Simulation summary

Within r²SCAN, orthorhombic RuB2 (biaxial ε_∥ = -0.5%, (010) plane) is found to have a computed E_g of 0.00 eV. In the lab, unstrained RuB2 (orthorhombic layered, puckered boron honeycomb, Pmmn) shows a band gap of 0 eV (metallic, no gap). Within DD-r²SCANH, ZnAl2SiO6 in No. 146 is found to have a computed E_g of 8.47 eV. Within LDA, Pt3Zn2Sb in No. 164 is found to have a computed E_g of 0.00 eV. PbBiVO5 in P-1 (-1% uniaxial strain along [001]) was studied in r²SCAN+SOC, where its computed E_g equals 2.95 eV. Within DD-RSH-CAM, ScInN2 in No. 160 is found to have a computed E_g of 2.32 eV. Within LDA, In3BO3 in No. 176 is found to have a computed E_g of 0.00 eV. Al3AsSb2 in No. 44 was studied in LAK, where its computed E_g equals 1.57 eV. Within GW (G0W0@HSE06), hexagonal GaP (biaxial ε_∥ = -0.75%, (11-20) plane) is found to have a computed E_g of 2.31 eV. When GaP (P63mc) is measured, the band gap is 2.19 eV (nanostructure, film, 10 K, photoluminescence excitation). BaMgPF in P4/nmm was studied in N12-SX, where its computed E_g equals 2.32 eV. Mg3ZnO4 in Pm-3m was studied in GW (G0W0@r²SCAN), where its computed E_g equals 4.90 eV. Within MS2, ZrGaAl2 in Fmmm is found to have a computed E_g of 0.00 eV. B1 SrO (biaxial ε_∥ = -1.2%, (110) plane) was studied in GGA-PBEsol, where its computed E_g equals 3.09 eV. In experiments on unstrained SrO (Fm-3m), the band gap is 5.8 eV. Sc2Ru3In in No. 65 was studied in HSE12s, where its computed E_g equals 0.00 eV. Ge4SeTe3 in Cmmm was studied in HISS, where its computed E_g equals 0.26 eV. cubic Li3Sb (biaxial ε_∥ = +3%, (001) plane) was studied in GGA-PBEsol, where its computed E_g equals 0.51 eV. Experimentally, unstrained Li3Sb (β, Fm-3m) has a band gap of 1.25 eV. Within HSE, SnS in No. 87 is found to have a computed E_g of 1.16 eV. As measured, SnS (Pnma) has a band gap of 1.09 eV. Within LDA, NbCoSn in No. 216 is found to have a computed E_g of 1.04 eV. Within r²SCAN, KLaTi2O6 in Imm2 is found to have a computed E_g of 2.37 eV. half-Heusler TiPtGe in No. 216 was studied in evGW@r²SCAN, where its computed E_g equals 1.41 eV. Within HSE03, Si3CSn2 in No. 44 (biaxial ε_∥ = +1.5%, (100) plane) is found to have a computed E_g of 0.00 eV. NiWSe4 in No. 13 was studied in AM05, where its computed E_g equals 0.00 eV. Cu4P in No. 87 (using the Cu4As cell parameters) was studied in LDA, where its computed E_g equals 0.00 eV. GaSBr in No. 12 was studied in r²SCAN+D3(BJ), where its computed E_g equals 2.67 eV. Cu5S2SeTe2 in No. 160 was studied in HSE, where its computed E_g equals 0.00 eV.